Q: What does PBEsol give for CuSr$_{2}$O$_{2}$Cl [R-3m, rhombohedral]?
A: The cell volume per atom is 20.7 Å^3/atom.
When CuSr2O2Cl (P3121) is measured, the volume is 21.34 Å³/atom (diffraction).

Q: What does r2SCAN+rVV10 give for ZrMoSe2Te2 [P2/m]?
A: The cell volume per atom is 25.7 Å^3/atom.

Task: estimate the vdW-DF-cx result for Pt2Mo-type Ni$_{2}$Mo [Immm, orthorhombic].
Answer: cell volume per atom 12.0 Å^3/atom

Q: What does PET-OMAD-S (machine-learned potential) give for AuHfTi [P-3m1, trigonal]?
A: The cell volume per atom is 17.7 Å^3/atom.

Task: estimate the PBEsol result for Cd4SSe2Te [P4/mmm].
Answer: cell volume per atom 22.9 Å^3/atom

Q: What does PBEsol give for Mg$_{3}$Rh$_{2}$Ba [P6/mmm, hexagonal]?
A: The cell volume per atom is 21.5 Å^3/atom.

Task: estimate the r2SCAN result for FeRh$_{4}$ [I4/m, tetragonal] (remark: not the ground state).
Answer: cell volume per atom 13.6 Å^3/atom

Task: estimate the LDA result for Zn$_{2}$RhTi$_{3}$ [P4mm, tetragonal].
Answer: cell volume per atom 14.5 Å^3/atom